Calculated properties

Ge9O3N10 [P63/m] by DFT (r2SCAN) → incompressibility 120 GPa
K8TaMo7O24 [Pm-3m] by DFT (r2SCAN) → incompressibility 208 GPa
NiVO3 [P-1] by r2SCAN+U → incompressibility 198 GPa
Zr5S8 [R-3m] by DFT (r2SCAN) → incompressibility 75 GPa
BeMn(BO3)2 [R-3] by r2SCAN+U → incompressibility 197 GPa
HfTaHgC [R3m] by DFT-PBEsol → incompressibility 170 GPa
Mg2PdAgGeSb [P21/m] by r2SCAN+rVV10 → incompressibility 79 GPa
Y4ZrRuRhN [Cc] by DFT (r2SCAN) → incompressibility 96 GPa
silver thioarsenate [Pmn21] by DFT (r2SCAN) → incompressibility 47 GPa
LiThRh2 [P4/mmm] by DFT-PBEsol → incompressibility 130 GPa
Sb2Se [P-3m1] by r2SCAN+D4 → incompressibility 34 GPa
Cu2SeS [P-4m2] by DFT (r2SCAN) → incompressibility 85 GPa
Bi2FeGaO6 [Pc] by r2SCAN+U → incompressibility 109 GPa
Au2InGaTe4 [I222] by DFT (r2SCAN) → incompressibility 16 GPa
rock-salt GeS [Fm-3m] by r2SCAN+D4 → incompressibility 66 GPa [observed: GeS (alpha-SnS type, Pnma): bulk modulus = 40.7 GPa]
Ag2BiNi2(AsO4)3 [I41/acd] by r2SCAN+U → incompressibility 124 GPa
SrCaMg4BiSb3 [P21/m] by DFT (r2SCAN) → incompressibility 39 GPa
Al6Ge5 [R-3c] by DFT (r2SCAN) → incompressibility 74 GPa
Hg2SiTe4 [I-4] by r2SCAN+rVV10 → incompressibility 34 GPa
LiCuO2 [C2/m] by r2SCAN+U+rVV10 → incompressibility 97 GPa
Ti3PdN [Pm-3m] by DFT (r2SCAN) → incompressibility 197 GPa
HgTe2 [P-421m] by r2SCAN+rVV10 → incompressibility 23 GPa
ScVCoB6 [Pbam] by DFT (r2SCAN) → incompressibility 256 GPa
TiMn2Co6Si3 [Immm] by DFT (r2SCAN) → incompressibility 227 GPa
Li3PbSb3Te7 [R3] by DFT (r2SCAN) → incompressibility 25 GPa
K4CuIn5Se10 [Cc] by DFT (r2SCAN) → incompressibility 19 GPa
TlAgBi2SnSe3S2 [R3m] by r2SCAN+rVV10 → incompressibility 53 GPa
LiTlGaSbO6 [R3] by r2SCAN+rVV10 → incompressibility 164 GPa
ordered FeSe1.5S0.5 [Pm] by r2SCAN+rVV10 → incompressibility 136 GPa
molybdenum dinitride [P-6m2] by DFT (r2SCAN) → incompressibility 349 GPa [observed: MoN2 (3-layer polytype, R3m): bulk modulus = 77 GPa (powder, 300 K, synchrotron XRD in diamond-anvil cell)]
WRuB4 [P-6m2] by DFT (r2SCAN) → incompressibility 315 GPa
beta′-MoO3 [P21/c] by DFT (r2SCAN) → incompressibility 33 GPa